{"compound": "AlB₅N₆", "space_group": "No. 155", "system": "+2% (0001) biaxial strain, out-of-plane dimension fixed", "method": "GFN1-xTB (tight binding)", "hole eff. mass (directional harmonic avg.) [m_0]": 1.460, "ΔE vs. the undeformed cell [meV atom⁻¹]": 21.27, "average of the two in-plane principal stresses (tension taken as positive) [GPa]": 15.76}
{"compound": "GeSi₃O₈", "space_group": "No. 71", "system": "pressurized to 6 GPa", "method": "PBE0@PBE", "theoretical bandgap energy [eV]": 6.9}
{"compound": "W2MoReS8", "space_group": "Imm2", "system": "-3.6% uniaxial strain along [100], other dimensions held", "method": "PBE+D3(BJ)", "N(E) within ~0.4 eV of E_F [states/eV per atom]": 0.206, "ΔE vs. the undeformed cell [meV atom⁻¹]": 16.27, "σ_uniaxial (tensile > 0) [GPa]": -8.919}
{"compound": "InTi₂C MAX phase", "system": "pressurized to 3 GPa", "method": "CHGNet 0.3.0 (machine-learned potential)", "remark": "without LO-TO splitting", "highest optical phonon frequency at Γ [1/cm]": 456}
{"compound": "SnO", "space_group": "Pmn21", "experimental value": "SnO (P4/nmm): band gap 0.7 eV (indirect, optical absorption)", "method": "LDA (VWN)", "theoretical bandgap energy [eV]": 1.4}
{"compound": "1T-molybdenum ditelluride", "system": "pressurized to 1 GPa", "method": "PW91", "N(E) within ~0.2 eV of E_F [states/eV per atom]": 0.391, "average Fermi velocity [10⁵ m/s]": 3.372}
{"compound": "Ga₃AlSb₄", "space_group": "No. 215", "system": "-3.6% (110) biaxial strain, out-of-plane dimension fixed", "method": "PBE", "ΔE vs. the undeformed cell [meV atom⁻¹]": 30.83, "average of the two in-plane principal stresses (tension taken as positive) [GPa]": -4.851}
{"compound": "raspite (PbWO4)", "space_group": "P21/c", "experimental value": "optical gap 3.75 eV (6 K, exciton band from reflectance with Kramers-Kronig analysis)", "method": "PBE", "theoretical bandgap energy [eV]": 2.6}
{"compound": "WVHf₂Si₄", "space_group": "No. 47", "method": "WC", "N(E) within ~0.2 eV of E_F [states/eV per atom]": 0.713}
{"compound": "CeLaBr₆", "space_group": "No. 174", "system": "+3% strain applied along the [0001] axis", "method": "HSE06", "largest local magnetic moment (spin contribution) [Bohr magnetons]": 0.984}
{"compound": "InBP₂", "space_group": "No. 115", "method": "PBE", "formation energy per atom [eV/atom]": 0.1}
{"compound": "RuRe", "space_group": "No. 164", "method": "LAK", "theoretical bandgap energy [eV]": 0.0}